Simulation summary

| formula | space group | theory | remark | result | experimental value |
|---|---|---|---|---|---|
| Ti3As2Te2 | R-3m, #166 | rev-vdW-DF2 | - | formation energy -0.83 eV per atom | - |
| TaVSi | P4/nmm | r²SCAN | - | density 9.92 g/cm3; formation energy with respect to competing phases -24 meV atom⁻¹; cohesion energy 6.40 eV per atom; DOS at E_F 0.50 per eV per atom | - |
| BaCe2ZnS5 | I4/mcm, #140 | r²SCAN | the magnetic order is undecided | maximum magnetic moment on an individual atom 0.98 μB; μ_0M 0.11 T; energy gain of the FM state over the most stable alternative spin configuration 1 meV per magnetic atom | - |
| CsNbMo2S6 | Pmm2, #25 | r2SCAN+rVV10 | - | shear elastic modulus 21 GPa; Young's modulus of elasticity 53 GPa | - |
| RbNaCdO2 | Pnma, #62 | DD-r2SCANH with spin-orbit coupling | - | minimum direct energy gap less the fundamental gap with the dielectric-dependent hybrid DD-r²SCANH 0.00 eV | - |
| copper dichloride (CuCl2) | P21/c, #14 | r2SCAN+rVV10 | - | maximum magnetic moment on an individual atom 0.58 μB; μ_0M 0.00 T; energy gain of the FM state over the most stable alternative spin configuration -3 meV per magnetic atom | CuCl2 (C2/m): ordered moment 0.5 μB (for Cu, at 2 K, by neutron diffraction, on a powder) |
| Sc5OsPb3 | P63/mcm | r²SCAN | - | maximum magnetic moment on an individual atom 0.30 μB; μ_0M 0.00 T; modulus of the electron spin polarization P(E_F) 0.0 %; energy gain of the FM state over the most stable alternative spin configuration -5 meV per magnetic atom | - |
| RbBi2F7 | P-3m1, #164 | HSE | - | calculated smallest direct band-gap energy E_g,dir 6.51 eV; density 6.72 g/cm3; formation energy with respect to competing phases 88 meV atom⁻¹ | - |
| KNaO | P-62m | GGA-PBE | - | volume per atom 16.9 Å³ per atom | - |
| Ca3ZnN4 | P4/nmm, #129 | r²SCAN | - | density 3.39 g/cm3; formation energy with respect to competing phases 52 meV atom⁻¹; cohesion energy 4.09 eV per atom; DOS at E_F 0.13 per eV per atom | - |
| BaPtTe | P63/mmc, #194 | r²SCAN | - | formation energy -1.30 eV per atom | - |
| LuBiO3 | R-3 | r²SCAN | - | formation energy -2.49 eV per atom | - |